DFT results

Within LDA, a sheet of BiSbSeTe2 (space group R3m) (2 layers) is found to have a calculated Eg^dir of 0.504 eV. A (010) film of Ta2O5 (about 13 Å thick) was studied in PBE, where its calculated Eg^dir equals 1.985 eV. Within HSE06@PBE, a (11-20) slab of PbSnSeTe (space group R3m) (8.7 Å film) is found to have a calculated Eg^dir of 1.201 eV. Within PBEsol+D3, a (11-20) slab of Mg₃ZnS₄ (space group R-3m) (9.1 Å film) is found to have a calculated Eg^dir of 1.246 eV. As measured, bulk SnO (P4/nmm) has a smallest direct gap of 2.27 eV. Within WC, a 2D sheet of α-SnO (2 layers) is found to have a calculated Eg^dir of 2.114 eV. A (10-10) slab of NaSrAs (space group P-62m) (20.2 Å film) was studied in PBE0@PBE, where its calculated Eg^dir equals 1.742 eV. In the lab, bulk SiO2 (P42/mnm) shows an optical gap of 8.75 eV (single crystal, 290 K, optical absorption threshold). Within HSE03, a (010) slab of SiO₂ (space group Pna2₁) (14.3 Å film) is found to have a calculated Eg^dir of 5.187 eV. A 2D sheet of In₃GaTe₂Se₂ (space group Cm) (2 layers) was studied in HSE06, where its calculated Eg^dir equals 1.567 eV.